Simulation summary

monoclinic Te8S [C2] was studied in hybrid DFT (HSE06), where its computed least direct gap equals 1.16 eV.
Within revTPSS, orthorhombic Na2AgPS4 [Pmn21] is found to have a computed least direct gap of 2.08 eV.
Within hybrid DFT (HSE06), rhombohedral Gd3BiMnTi3O14 [R-3m] is found to have a computed least direct gap of 3.19 eV and a computed band gap with spin-orbit coupling of 3.11 eV.
Within hybrid DFT (HSE06), monoclinic CaCo2MnO6 [Cm] is found to have a computed least direct gap of 3.92 eV.
Within hybrid DFT (HSE06), BeZn3Al4Sb4Te4 [Pm] is found to have a computed least direct gap of 1.88 eV.
Experimentally, SnS2 (P-3m1) has a smallest direct gap of 2.88 eV (optical measurement). Experimentally, SnS2 (α) has a density of 4.5 g/cm³. SnS2 [R-3m] was studied in HSE06+D3, where its computed least direct gap equals 2.06 eV, its density equals 4.60 g/cm³ and its energy above competing phases equals -77 meV/atom.
tetragonal NaInSb2 [P-421m] was studied in DFT (r2SCAN), where its computed least direct gap equals 1.05 eV.
In the lab, GdAlO3 (Pnma) shows an optical gap of 7.08 eV (host exciton energy). Within hybrid DFT (HSE06), GdAlO3 perovskite [Pnma] is found to have a computed least direct gap of 6.83 eV.